Computed values

rhombohedral TlBiS2 (R-3m, #166) by vdW-DF-cx => lattice constant a 4.090 Å, lattice constant c 21.933 Å; vs lab value: a = 4.15 Å (rhombohedral, hexagonal axes)
rock-salt CaO (Fm-3m, #225) by rev-vdW-DF2 => bulk modulus 112 GPa; vs lab value: bulk modulus 117 GPa
rhombohedral Tl3AsSe3 (R3m, #160), on the r2SCAN+rVV10 structure by PBE0 => computed band gap 1.62 eV; vs lab value: band gap 1.3 eV
monoclinic Li2In2SiS6 (Cc, #9) by AM05 => lattice constant a 12.133 Å, lattice constant b 7.107 Å, lattice constant c 12.112 Å, cell angle β 109.96 degrees; vs lab value: a = 12.074, b = 7.022, c = 12.08 Å (single crystal, 296 K, single-crystal diffraction, on the paper's own axes)
Tm2ZnS4 (Pnma), on the r2SCAN structure by DD-RSH-CAM (remark: 4f levels left out) => computed band gap 3.90 eV; vs lab value: band gap 3.6 eV (olivine type)
rock-salt NaCl by HSEsol => computed band gap 6.45 eV; vs lab value: band gap 8.5 eV
KSb5S8 (Pc), on the r2SCAN+rVV10 structure by r2SCAN+rVV10 with independent particles and HSE06's gap, where absorption reaches 1 per μm => computed optical gap 2.25 eV; vs lab value: optical gap 1.82 eV (crystalline)
Ca2AlNbO6 (P21/c) by r2SCANh (remark: of the electrons alone, at long wavelengths) => refractive index 2.01, birefringence 0.0146
cubic LaH2 by PBE => volume 15.1 Å³/atom; vs lab value: volume 15.17 Å³/atom (diffraction)
3R-CuCrO2 by LDA (remark: the highest of several in any direction) => LO phonon at Γ 761 cm⁻¹
cubic InTe (Fm-3m, #225) by vdW-DF-cx (remark: without LO-TO splitting) => highest zone-center phonon frequency 92 cm-1
hcp Sc by r2SCANh => spin moment of Sc 0.50 μB
monoclinic CeMoO4Cl (Pc, #7) by HSE06 => lattice constant a 9.596 Å, lattice constant b 5.874 Å, lattice constant c 7.893 Å, cell angle β 90.06 degrees
B1 BaS, on the r2SCAN+rVV10 structure by GLLB-SC => computed least direct gap 4.57 eV; vs lab value: smallest direct gap 3.94 eV (NaCl type, single crystal, 2 K, direct gap at X point)
CeWO4Cl (Pc) by LDA => net magnetic moment 0.11 μB/atom
tetragonal TbPO4 (I41/amd, #141) by LDA => highest phonon at Γ with LO-TO splitting 1185 cm⁻¹
chalcopyrite ZnSnSb2 by r2SCAN+D3 => volume 31.0 Å³/atom
beta-NiAl by vdW-DF2 => lattice constant a 2.936 Å; vs lab value: a = 2.881 Å (B2)
orthorhombic CsCeCdSe3 (Cmcm, #63) by vdW-DF2 (remark: in its own antiferromagnetic order) => net magnetic moment 0.00 μB/atom
chalcopyrite CuGaTe2 (I-42d, #122) by PBEsol => formation energy -0.23 eV/atom; vs lab value: formation enthalpy -168.2 kJ/mol
cubic Tl3VS4 (I-43m, #217), on the r2SCAN+rVV10 structure by CAM-B3LYP => computed band gap 5.44 eV; vs lab value: band gap 1.76 eV (cubic, photoconductivity)
rhombohedral Co3Sn2S2 (R-3m, #166) by PBEsol => spin moment of Co 0.34 μB; vs lab value: ordered moment 0.28 μB (for Co, roughly, at 8 K, by neutron diffraction, on co-aligned single crystals)
full-Heusler Co2MnSi by B3LYP => net magnetic moment 1.25 μB/atom; vs lab value: saturation moment per atom 1.27 μB
tetragonal NdAlGe (I41md, #109) by r2SCANh => Debye temperature 369 K